Simulation summary

Within PBE+D3(BJ), Bi2Te3 (R-3m) is found to have a theoretical direct band gap of 0.264 eV. Experiment gives Bi2Te3 (R-3m) a smallest direct gap of 0.18 eV.
Within DFT-LDA, Al2NP (P-6m2) is found to have a theoretical direct band gap of 0.841 eV.
ordered Ga0.75Al0.25As (Pmm2) (-2% biaxial strain in the (100) plane) was studied in DFT (PBEsol), where its theoretical direct band gap equals 0.786 eV. Measurements on Ga0.75Al0.25As (alloy, F-43m) find a band gap of 1.81 eV (film, 300 K, direct, reflectivity).
Within HSEsol, RbNaPb2I6 (P4/mmm) is found to have a theoretical direct band gap of 1.431 eV.
Within PBE+D3(BJ), ScB6N7 (Fmm2) (on the lattice of AlB6N7) is found to have a theoretical direct band gap of 2.265 eV.
Within HSE06 hybrid DFT, Sr2HgP2 (Ibam) is found to have a theoretical direct band gap of 1.124 eV.
Within mBJ, ordered GaAs0.75Sb0.25 (Amm2) is found to have a theoretical direct band gap of 0.387 eV. As measured, GaAs0.75Sb0.25 (alloy, F-43m) has a band gap of 1.08 eV (film, 300 K, photoemission).
Within DFT (PBEsol), AlBN2 (Pmmn) is found to have a theoretical direct band gap of 3.641 eV.
LuSbO3 (R-3) was studied in HSE06@PBE, where its theoretical direct band gap equals 4.552 eV.
GeSi11 (Pmm2) (+3% uniaxial strain along [010]) was studied in GW (G₀W₀@PBE), where its theoretical direct band gap equals 0.686 eV.
Na5LiS6 (Amm2) (-1.5% biaxial strain in the (001) plane) was studied in DFT-LDA, where its theoretical direct band gap equals 1.535 eV.
ordered Ge0.9375Si0.0625 (Pm) (at 2 GPa) was studied in WC (remark: doubtful: the gap is so narrow that the bands may be crossed or inverted), where its theoretical direct band gap equals 0.025 eV.
Sr2MgGe2O7 (P-421m) was studied in r2SCAN meta-GGA, where its theoretical direct band gap equals 4.421 eV.
Na4FeO3 (Cc) (no spin) was studied in HSE06 hybrid DFT, where its theoretical direct band gap equals 2.359 eV.
Within PBE0@PBE, Pb2MgSSe2 (Immm) (+1% biaxial strain in the (010) plane) is found to have a theoretical direct band gap of 2.105 eV.
Within DFT (PBE), ordered Mo0.5W0.5Se2 (P-6m2) is found to have a theoretical direct band gap of 1.339 eV. When Mo0.5W0.5Se2 (alloy, P63/mmc) is measured, the smallest direct gap is 1.56 eV (optical absorption at room temperature).